DFT results

Within PET-OMAD-S (machine-learned potential), lithium hexafluorohafnate [P$\bar{3}$1m] (at a pressure of 3 GPa) is found to have a volume of 10.4 Å³/atom. Experimentally, Li2HfF6 (P-31m) at ambient pressure has a volume of 11.06 Å³/atom (293 K, diffraction).